## W4CuAgGa2 in Pm, no. 6, +1.5% biaxial strain in the (001) plane
GGA-PBEsol results
mean atomic volume: 15.5 Å³ per atom

## Al4CN2O in I-42m, no. 121
SevenNet-l3i5 (machine-learned potential) results
mean atomic volume: 11.1 Å³ per atom

## InAl3N2P2 in P3m1
r2SCAN meta-GGA results
mean atomic volume: 16.5 Å³ per atom

## Ba3VN3 in Cmcm
GGA-PBEsol results
mean atomic volume: 21.1 Å³ per atom

## Mg2PbZnTe4 in Pm, no. 6
PET-OMAD-S (machine-learned potential) results
mean atomic volume: 33.0 Å³ per atom

## Pt3PdSe8 in R-3m
r2SCAN+D3(BJ) results
mean atomic volume: 22.3 Å³ per atom

## Ti4Pt5Al in P4/mmm
PET-OMat-S (machine-learned potential) results
mean atomic volume: 15.3 Å³ per atom

## Hf2TiNi4Ge4 in Immm, +0.8% uniaxial strain along [010]
HSE06 hybrid DFT results
mean atomic volume: 14.4 Å³ per atom

## CaTiF6 in Fm-3m, no. 225
PET-MAD-S 1.6 (machine-learned potential) results
mean atomic volume: 17.5 Å³ per atom
observed: CaTiF6 (R-3m): volume 16.99 Å³/atom (diffraction)

## ordered MgSe0.75S0.25 in P-43m, no. 215
r2SCANh results
mean atomic volume: 25.1 Å³ per atom

## In3Sb2As in I4/mmm
r2SCAN meta-GGA results
mean atomic volume: 26.6 Å³ per atom

## TaPtTe5 in Cmcm, -3% biaxial strain in the (010) plane
rev-vdW-DF2 results
mean atomic volume: 26.9 Å³ per atom

## La9Co2NiBi3 in P-3m1, no. 164, -1.2% uniaxial strain along [1-100]
r2SCAN meta-GGA results
mean atomic volume: 30.5 Å³ per atom

## BaPtTeS6 in P-31m, no. 162
GGA-PBEsol results
mean atomic volume: 25.9 Å³ per atom

## Hf3VCo4 in P4/mmm, no. 123, +1% biaxial strain in the (001) plane
GGA-PBEsol results
mean atomic volume: 14.4 Å³ per atom

## Pb2In2S3Po2 in P-3m1, no. 164
DFT-LDA results
mean atomic volume: 26.7 Å³ per atom

## ThCu2Sb2 in P-3m1, +2.25% biaxial strain in the (0001) plane
GGA-PBEsol results
mean atomic volume: 23.3 Å³ per atom

## NiPd5Si3 in I-4m2, no. 119, -1.5% uniaxial strain along [100]
r2SCAN meta-GGA results
mean atomic volume: 14.8 Å³ per atom

## ordered Mg0.4Cd0.6S0.6Se0.4 in R3m, no. 160
HSE06 hybrid DFT results
mean atomic volume: 25.7 Å³ per atom

## Zr6ZnSb2 in P-62m, at 2 GPa
PET-OMat-S (machine-learned potential) results
mean atomic volume: 21.7 Å³ per atom

## Sr2ZnPAs in Cmc21, no. 36
GGA-PBEsol results
mean atomic volume: 25.5 Å³ per atom

## CaPdAgPb2 in I-4m2, no. 119
r2SCAN meta-GGA results
mean atomic volume: 25.7 Å³ per atom

## CsRbK2Ca4Bi4 in I4mm
SevenNet-l3i5 (machine-learned potential) results
mean atomic volume: 43.2 Å³ per atom

## MgSbTe2Br in C2/m
mBEEF results
mean atomic volume: 32.7 Å³ per atom